Computed values

Formula & Symmetry & Case & Functional & Remark & Result & experiment \\
\hline
tetragonal CdZnGeSe$_4$ & I$\bar{4}$ & +2.4% [100] uniaxial strain, lateral dimensions fixed & r2SCAN & - & mean distance to the nearest neighbour 2.445 Å; shortest distance from Se to its first shell of neighbours 2.389 Å; longest distance from Se to its first shell of neighbours 2.656 Å & - \\
Ta3ZrW2 & P4/mmm & - & PBEsol & - & lowest optical phonon at the zone centre (negative if imaginary) 63.93 cm⁻¹ & - \\
orthorhombic nickel monosilicide & Pmmn & - & PET-MAD-S 1.6 (machine-learned potential) & without LO-TO splitting & highest zone-center phonon frequency 424 cm⁻¹ & NiSi (Pnma): highest zone-centre phonon = 398 cm⁻¹ (film, Raman scattering at room temperature) \\
tetragonal ZrV$_2$NbN$_4$ & P4/mmm & - & r2SCAN & not the ground state & density of states within about 0.2 eV of the Fermi level 0.502 states/eV per atom; spin polarisation near the Fermi level 40.64 %; largest spin moment on one atom 1.726 μB & - \\
trigonal CuNiIn$_3$ & P3m1 & - & HSE06 & - & calculated band gap 0.00 eV & - \\
HfSeTe & P3m1 & at 1.5 GPa & r2SCAN+D3(BJ) & - & calculated band gap 0.00 eV & - \\
zincblende aluminum antimonide & - & -0.75% (110) biaxial strain & PBEsol & - & volume 29.0 Å³ per atom & unstrained AlSb (F-43m): volume = 28.86 Å³/atom (diffraction) \\
K2MgGeSe4 & I-42m & +2.4% biaxial strain in the (110) plane & r2SCAN+D3(BJ) & - & calculated band gap 2.31 eV & - \\
K4Li4TeSe3 & Pm & - & optPBE-vdW & - & calculated band gap 2.54 eV & - \\
cubic Ba$_4$PoTe$_3$ & Pm$\bar{3}$m & - & r2SCAN & - & lattice constant a 7.098 Å; density 5.298 g/cm³; mean distance to the nearest neighbour 3.549 Å & - \\
tetragonal Mg$_2$ZrRh$_4$Ge & P4/mmm & - & SevenNet-0 (machine-learned potential) & - & bulk modulus 160 GPa & - \\
rhombohedral ordered Sc$_{0.5}$In$_{0.5}$N & R3m & - & PBEsol & - & long-wavelength refractive index (mean over directions) 2.665 & - \\
orthorhombic BaPdSe & Cmcm & - & GAM & - & calculated band gap 0.00 eV & - \\
rhombohedral ordered Ta$_{0.75}$Nb$_{0.25}$Te$_2$ & R$\bar{3}$m & - & rVV10 & without LO-TO splitting & highest zone-center phonon frequency 226 cm⁻¹ & - \\
cubic Pt$_3$Rh & Pm$\bar{3}$m & - & optB86b-vdW & - & volume 15.0 Å³ per atom & - \\
Ga2AlN3 & I-4m2 & at 5 GPa & B3LYP & - & calculated band gap 4.40 eV & Ga2AlN3 (alloy, P63mc): band gap = 4.09 eV (film, photoluminescence peak) \\
cubic Mg$_2$LaCu & F$\bar{4}$3m & - & MACE-MPA-0 (machine-learned potential) & - & formation energy -0.10 eV per atom & - \\
cubic ErPdSb & F$\bar{4}$3m & - & r2SCAN & - & density of states within about 0.2 eV of the Fermi level 2.457 states/eV per atom; mean Fermi velocity 0.373 10⁵ m/s; spin polarisation near the Fermi level -96.55 %; largest spin moment on one atom 2.846 μB & - \\
monoclinic ScAl & P2$_1$/m & - & HSE06 & - & calculated band gap 0.00 eV & - \\
monoclinic magnesium metavanadate & C2/m & under 4 GPa & DD-r2SCANH & - & calculated smallest direct gap 4.299 eV & - \\
tetragonal MgTl$_2$SiTe$_4$ & I$\bar{4}$2m & uniaxial [100] strain of +3% & GLLB-SC & - & calculated smallest direct gap 1.673 eV & - \\
La2ScAg3 & P4/mmm & on the lattice of Ca2ScAg3 & r2SCAN & - & resistivity times mean free path, ρλ (along c) 17.85 10⁻¹⁶ Ω m² & - \\
tetragonal MgFeO$_2$ & I4$_1$/amd & - & PBEsol & - & elastic constant C13 116.7 GPa; elastic constant C33 295.4 GPa; elastic constant C44 65.44 GPa; largest spin moment on one atom 3.457 μB; Poisson's ratio (Hill average) 0.299; longitudinal speed of sound in a polycrystal 7.504 km/s & - \\
orthorhombic ordered Zr$_{0.25}$Ti$_{0.5}$Hf$_{0.25}$O$_2$ & Cmmm & - & HSE06 & - & calculated smallest direct gap 3.916 eV & - \\
tetragonal TiNiPd$_2$ & P4/mmm & - & PET-OMat-S (machine-learned potential) & - & volume 14.0 Å³ per atom & - \\
cubic Ta$_6$AgSn & Pm$\bar{3}$ & - & MS-PBEl & doubtful: the average over energy may be far from the value at the Fermi level itself, and can even change the other way & density of states within about 0.2 eV of the Fermi level 1.391 states/eV per atom & - \\
hexagonal SrPd$_5$ & P6/mmm & - & r2SCAN & - & density of states within about 0.2 eV of the Fermi level 0.873 states/eV per atom & - \\
trigonal Si$_5$C & P3m1 & - & optPBE-vdW & - & volume 17.2 Å³ per atom & - \\
hexagonal Ti$_4$CuInC$_2$ & P$\bar{6}$m2 & - & r2SCAN & - & lattice constant a 3.077 Å; lattice constant c 13.62 Å; density 5.856 g/cm³; mean distance to the nearest neighbour 2.301 Å & - \\
D03 Mg$_3$Y & Fm$\bar{3}$m & - & PBEsol & - & electron-phonon coupling constant λ 0.259; electrons' mean free path at 300 K 10.40 nm & - \\
trigonal ScAgSe$_2$ & P$\bar{3}$m1 & - & r2SCAN & - & shear modulus (Hill average) 21.74 GPa; Young's modulus (Hill average) 59.01 GPa; elastic constant C11 113.0 GPa; elastic constant C12 49.23 GPa; elastic constant C13 46.92 GPa & - \\
tetragonal KCuH$_2$ & I$\bar{4}$2d & - & PET-MAD-S 1.6+D3(BJ) (machine-learned potential) & - & lowest optical phonon at the zone centre (negative if imaginary) -80.42 cm⁻¹ & - \\